According to DFT-r2SCAN, HfCoPdIn (No. 129) has a net magnetic moment μ of 0.34 μ_B/atom.

At the DFT-r2SCAN level, MnPtNi<sub>6</sub> (No. 123) (SL with (m, n) = (2, 2)) shows a net magnetic moment μ of 1.05 μ_B/atom.

At the MGGAC level, Mn2Co4AlGe (P4/nmm) (2 + 2 superlattice) shows a net magnetic moment μ of 1.14 μ_B/atom.

At the DFT-PBEsol level, U<sub>2</sub>SOTe<sub>2</sub> (No. 115) (SL with (m, n) = (1, 1)) shows a net magnetic moment μ of 0.66 μ_B/atom.

According to TASK, Hf<sub>2</sub>Ti<sub>2</sub>Te<sub>3</sub>Se<sub>3</sub> (No. 2) (SL with (m, n) = (2, 2)) has a net magnetic moment μ of 0.20 μ_B/atom.

At the DFT-PBEsol level, α-MnSe (Fm-3m) (remark: not the ground state) shows a net magnetic moment μ of 2.16 μ_B/atom.

According to DFT-PBEsol, Zr<sub>2</sub>FeZn (No. 123) has a net magnetic moment μ of 0.10 μ_B/atom.

At the N12-SX level, Ag<sub>2</sub>AlFeS<sub>4</sub> (No. 82) shows a net magnetic moment μ of 0.62 μ_B/atom.

At the DFT-HSE06 level, Mn<sub>2</sub>Rh<sub>2</sub>Co<sub>2</sub>AlGa (No. 115) (SL with (m, n) = (2, 2)) shows a net magnetic moment μ of 1.27 μ_B/atom.

According to r2SCAN-L, Fe<sub>2</sub>Co<sub>4</sub>ZnSi (No. 123) (SL with (m, n) = (1, 1)) has a net magnetic moment μ of 1.25 μ_B/atom.

At the AM05 level, FeCo2Ga (Fm-3m) shows a net magnetic moment μ of 1.26 μ_B/atom. In experiments on it, the saturation moment per atom is 1.292 μB.

At the DFT (LDA) level, Nb<sub>2</sub>Fe (No. 139) shows a net magnetic moment μ of 0.19 μ_B/atom.

At the DFT (LDA) level, FeNiZn<sub>4</sub>Ag<sub>2</sub> (No. 123) shows a net magnetic moment μ of 0.22 μ_B/atom.

At the HSE12s level, UAsS (No. 129) shows a net magnetic moment μ of 0.88 μ_B/atom. In the lab, it shows a saturation moment per atom of 0.39 μB (4.2 K, spontaneous moment from easy-axis magnetisation).

At the DFT-r2SCAN level, Mo<sub>3</sub>MnInSnC<sub>2</sub> (No. 156) (SL with (m, n) = (2, 2)) shows a net magnetic moment μ of 0.22 μ_B/atom.

At the DFT-HSE06 level, La<sub>2</sub>AlFeO<sub>6</sub> (No. 225) (SL with (m, n) = (1, 1)) shows a net magnetic moment μ of 0.50 μ_B/atom.